According to r²SCAN, Np2Pt2Bi (P4/mbm) has a formation energy of -0.96 eV/atom. According to r²SCAN, Ge2NbO6 (P2_1/c) has a density of 6.10 g/cm³, an energy above competing phases of 47 meV/atom and a cohesive energy of 5.61 eV/atom. In experiments on CrSbS3 (Pnma), the band gap is 0.9 eV (resistivity against temperature). According to HSE06, CrSbS3 (chromium antimony trisulfide) (Pnma) has a theoretical band gap of 1.71 eV. At the r²SCAN level, Mn3Ni24AlGe4 (Pm-3m) shows a largest atomic moment of 3.57 μB, a magnetisation of 0.67 T, a size of the spin polarisation at Fermi level of 36 % and a lead of parallel spins over the best other order of 153.4 meV per magnetic atom. According to r²SCAN, Ra3Bi2O6 (Cmcm) (ISPIN = 1) has a theoretical least direct gap of 1.45 eV. At the GGA-PBEsol level, the (20-21) facet of Nb4Mn6NiBe (P-3m1) (ISPIN = 1) shows a surface energy of 3.35 J/m2. At the r²SCAN level, the (20-1) facet of LaYO3 (lanthanum yttrium oxide) (Cm) shows a surface energy of 0.81 J/m2. According to r2SCAN+rVV10, HfTi2O6 (Pbcn) (ISPIN = 1) has a formation energy of -3.54 eV/atom.